Calculated properties

- CdHg2MgS4 (I-42m): r2SCAN+rVV10 bulk modulus K 62 GPa
- Sc3SiS2 (C2/m): r2SCAN bulk modulus K 93 GPa
- TaTi3N4 (Pm-3m): r2SCAN bulk modulus K 313 GPa
- Bi2AsS2 (C2/m): r2SCAN+rVV10 bulk modulus K 38 GPa
- IrMn3Sc2 (C2/m): r2SCAN bulk modulus K 102 GPa
- ordered Ga0.5Al0.5Sb (R3m): r2SCAN+rVV10 bulk modulus K 57 GPa
- Pb2Pt (I4/mcm): r2SCAN bulk modulus K 83 GPa
- Hf9Mo4Co (P63/mmc): r2SCAN+rVV10 bulk modulus K 152 GPa
- Sn3CdBa (I4mm): r2SCAN bulk modulus K 43 GPa
- Nb2Ba3O8 (R-3): r2SCAN bulk modulus K 73 GPa
- monoclinic yttrium oxide (C2/m): r2SCAN+rVV10 bulk modulus K 157 GPa [measured: bulk modulus = 159 GPa (powder, pressure-volume equation of state)]
- La3SiBr3 (I4132): r2SCAN+rVV10 bulk modulus K 35 GPa